DFT results

With r2SCAN meta-GGA, we obtain for Nb3W2Mo3 in Immm (-2% biaxial strain in the (001) plane) a unit cell dimension a of 3.138 Å, a lattice parameter b of 4.425 Å, a lattice constant c of 18.57 Å, a theoretical density of 12.03 g/cm³, an average nearest-neighbor distance ⟨dNN⟩ of 2.713 Å and a shortest Nb–neighbor distance in the first coordination shell of 2.712 Å.
Calculations on La3Cu3Sb4 in I-43d (at 6 GPa) with DFT (PBEsol) yield a unit cell dimension a of 9.539 Å, a theoretical density of 8.376 g/cm³, an average nearest-neighbor distance ⟨dNN⟩ of 2.738 Å, a shortest Cu–neighbor distance in the first coordination shell of 2.659 Å, a maximum first-shell bond length around copper of 2.921 Å and a relative volume variation of -6.286 %. In the lab, La3Cu3Sb4 (I-43d) at ambient pressure shows a = 9.83 Å.